{"formula": "Al2 C1 S1", "sg": "P3m1, No. 156", "xc": "LDA", "m_e* [m_0]": 0.37}
{"formula": "CeNi4Cd", "sg": "F-43m", "case": "-1.5% uniaxial strain along [001]", "xc": "PET-OMat-S (machine-learned potential)", "E(ε) − E(0) [meV/atom]": 1.101, "uniaxial stress σ (positive in tension) [GPa]": -1.596}
{"formula": "Pb3 Zn1", "sg": "Fm-3m, No. 225", "xc": "LAK", "calculated bandgap [eV]": 0.00}
{"formula": "Nb2 O8 Ta1 V1", "sg": "P2/m, No. 10", "case": "-1% uniaxial strain along [100]", "xc": "PBE", "remark": "doubtful", "electronic DOS in a window of about ±0.4 eV centered on the Fermi energy [states/eV per atom]": 0.462, "spin polarization ratio near the Fermi energy [%]": 33.20, "max. atomic spin moment m_s [μB]": 1.928, "E(ε) − E(0) [meV/atom]": -36.74}
{"formula": "ZrHfN2", "sg": "P4/mmm", "xc": "PET-OMat-S (machine-learned potential)", "remark": "without LO-TO splitting", "highest Γ-point phonon frequency [cm⁻¹]": 487}
{"formula": "O4 Se2 Ti3", "sg": "C2, No. 5", "case": "-3% biaxial strain in the (001) plane", "xc": "PET-OMat-S (machine-learned potential)", "V/N [Å^3/atom]": 24.7}
{"formula": "Hf4 Se5 Te3", "sg": "Cm, No. 8", "case": "Cm order with 33% unlike pairs", "xc": "optB88-vdW", "remark": "doubtful: it includes the strain energy of another functional's geometry", "E_form [eV/atom]": -1.25}
{"formula": "Zr5Al2C3", "sg": "R-3m", "case": "-3% uniaxial strain along [11-20]", "xc": "PBEsol", "electronic DOS in a window of about ±0.2 eV centered on the Fermi energy [states/eV per atom]": 0.320, "E(ε) − E(0) [meV/atom]": 13.20, "uniaxial stress σ (positive in tension) [GPa]": -8.746}
{"formula": "copper scandium oxide", "sg": "P4/mmm, No. 123", "xc": "LDA", "electronic DOS in a window of about ±0.2 eV centered on the Fermi energy [states/eV per atom]": 0.298, "avg. Fermi velocity v_F [10⁵ m/s]": 5.195}
{"formula": "Nb1 Si4 Ti3", "sg": "Pmmm, No. 47", "xc": "LDA", "E_form [eV/atom]": -0.58}
{"formula": "Cr5 N12 Ta5", "sg": "P321, No. 150", "xc": "PBEsol", "net magnetization [Bohr magnetons per atom]": 0.32}
{"formula": "hafnium titanate", "sg": "I-4m2, No. 119", "case": "at 20 GPa", "xc": "LDA", "ΔV/V_0 [%]": -8.592}
{"formula": "MoAl2B2", "sg": "Imm2", "xc": "MACE-MPA-0 (machine-learned potential)", "V/N [Å^3/atom]": 12.3}
{"formula": "SnCuO2", "sg": "P4mm", "xc": "LDA (VWN)", "electronic DOS in a window of about ±0.2 eV centered on the Fermi energy [states/eV per atom]": 0.434, "avg. Fermi velocity v_F [10⁵ m/s]": 3.286}
{"formula": "Ba1 Ca1 Hf2 O6", "sg": "Amm2, No. 38", "xc": "SCAN", "calculated lowest direct band-gap energy E_dir [eV]": 4.449}
{"formula": "Mo1 O6 W1", "sg": "P4mm, No. 99", "case": "-2.4% biaxial strain in the (001) plane, other dimensions held", "xc": "PET-OMat-S (machine-learned potential)", "lowest q = 0 optical phonon frequency ν_opt (minus sign if imaginary) [cm⁻¹]": -137.9}
{"formula": "TaWN2", "sg": "P3m1", "xc": "SevenNet-0 (machine-learned potential)", "E_form [eV/atom]": -0.57}
{"formula": "Au1 Co1 Sn8", "sg": "C222, No. 21", "xc": "LDA (VWN)", "electronic DOS in a window of about ±0.2 eV centered on the Fermi energy [states/eV per atom]": 0.388}
{"formula": "Hf1 Nb1 S4", "case": "free-standing 2D crystal, +2% biaxial strain in its plane", "xc": "PBEsol", "electronic DOS in a window of about ±0.2 eV centered on the Fermi energy [states/eV per atom]": 0.438, "E(ε) − E(0) [meV/atom]": 8.449, "average in-plane stress (tensile positive) [N/m]": 1.984}
{"formula": "Ge1 O8 Ti3", "sg": "P312, No. 149", "case": "-1.5% uniaxial strain along [0001]", "xc": "PBEsol", "m_e* [m_0]": 1.49}
{"formula": "Ge1 N8 Si5", "sg": "Pm, No. 6", "case": "+2% uniaxial strain along [010]", "xc": "PET-OMAD-S (machine-learned potential)", "E(ε) − E(0) [meV/atom]": 5.601, "uniaxial stress σ (positive in tension) [GPa]": 8.274}
{"formula": "Fe2 Ge1 Si1", "sg": "P-6m2, No. 187", "xc": "LDA", "calculated bandgap [eV]": 0.00}
{"formula": "rock-salt NaBr", "sg": "Fm-3m", "observed": "band gap = 7.4 eV", "xc": "rev-vdW-DF2", "calculated bandgap [eV]": 4.09}
{"formula": "aluminum antimonide", "sg": "Cmcm, No. 63", "observed": "AlSb (cubic, F-43m): formation enthalpy = -50.2 kJ/mol, or -0.26 eV/atom (298 K)", "xc": "PET-OMat-S (machine-learned potential)", "E_form [eV/atom]": 0.03}
{"formula": "C1 N2 Ta2 Ti1", "sg": "Pm, No. 6", "xc": "MACE-MPA-0 (machine-learned potential)", "V/N [Å^3/atom]": 11.4}
{"formula": "alpha-tin", "observed": "volume = 34.19 Å³/atom (diffraction)", "xc": "LDA", "V/N [Å^3/atom]": 33.0}
{"formula": "Pd5Al3", "sg": "Pbam", "case": "+3% biaxial strain in the (010) plane", "xc": "PBEsol", "longest Pd bond length in the first coordination shell [Å]": 2.945, "lattice strain Δd/d_0 of the (010) planes [%]": -2.946}
{"formula": "Cs2Ge2Cl3Br3", "sg": "Cm", "case": "+2.25% shear strain between [001] and [010]", "xc": "revPBE", "remark": "doubtful: the gap is so narrow that the bands may be inverted", "m_e* [m_0]": 0.09}
{"formula": "Co4 Fe7 Ni3", "sg": "P4/mmm, No. 123", "case": "at 8 GPa", "xc": "PBEsol", "cell length a [Å]": 2.822, "lattice parameter c [Å]": 18.66, "ρ [g/cm³]": 8.966, "mean distance to the closest neighbouring atom [Å]": 2.397, "minimum distance from Fe to its nearest neighbors [Å]": 2.392, "longest Fe bond length in the first coordination shell [Å]": 2.822}
{"formula": "α-aluminium oxide", "sg": "R-3c, No. 167", "case": "-2.4% biaxial strain in the (0001) plane", "observed": "unstrained Al2O3 (hR10, R-3c): band gap = 8.7 eV (ceramic, >99% purity)", "xc": "PBE", "calculated lowest direct band-gap energy E_dir [eV]": 6.276}
{"formula": "alpha-BFO", "case": "-0.5% biaxial strain in the (0001) plane", "observed": "unstrained BiFeO3 (R3c): volume = 12.46 Å³/atom (298 K, diffraction)", "xc": "PBE", "V/N [Å^3/atom]": 12.7}
{"formula": "Mo4SeS", "sg": "P3m1", "case": "on the lattice of Bi4SeS", "xc": "r2SCAN+rVV10", "electronic DOS in a window of about ±0.4 eV centered on the Fermi energy [states/eV per atom]": 0.716}